Q: What does r²SCAN give for HgMg₂Te₃ [I4̄m2]?
A: The mean atomic volume is 34.4 Å³ per atom.

Q: What does r2SCAN+rVV10 give for the (100) surface of B₅GeSi [C2]?
A: The γ_surf is 2.48 J m⁻².

Task: estimate the r²SCAN result for Ac3Au3As4 [I-43d].
Answer: shear modulus 25 GPa and tensile modulus 68 GPa

Q: What does r2SCAN+rVV10 give for Ba₄Bi₃HgO₁₂ [R3̄c]?
A: The width of the transparency window above the lowest plasmon is 0.00 eV, the spectral bandwidth of optical hyperbolicity is 0.00 eV, the chroma C* is 6, the CIE L* is 48, the CIELAB red–green component is -2 and the b* is -6.

Experimentally, F2V (P42/mnm) has a volume of 12.44 Å³/atom (diffraction).
Q: What does r2SCAN+U give for rutile-type F₂V?
A: The mean atomic volume is 12.5 Å³ per atom.

Q: What does r2SCAN+rVV10 give for the (130) surface of GaH₂Y [Cmcm]?
A: The workfunction is 3.99 eV.

Task: estimate the r²SCAN result for ordered Hg₀.₅Cd₀.₅Te [P2₁3].
Answer: net magnetic moment μ 0.00 μB/atom

Q: What does r²SCAN give for the (101) surface of AlCsGeSn₄ [I4̄m2]?
A: The γ_surf is 0.43 J m⁻².

Task: estimate the r²SCAN result for MgP₂ [I4₁22].
Answer: enthalpy of formation -0.47 eV atom⁻¹

Task: estimate the r2SCAN+U result for La3Co2NbO9 [P21/c].
Answer: shear modulus 62 GPa and tensile modulus 163 GPa

Q: What does r2SCAN+rVV10 give for AlNaTe₄Zn₂ [I4̄2m]?
A: The mean atomic volume is 31.0 Å³ per atom.

Q: What does r2SCAN with the gap of HSE06, with independent particles give for ordered Ga₀.₅Al₁.₅Se₃ [P3]?
A: The k (film, λ = 193 nm) is 1.50 and the n_film(193 nm) is 2.49.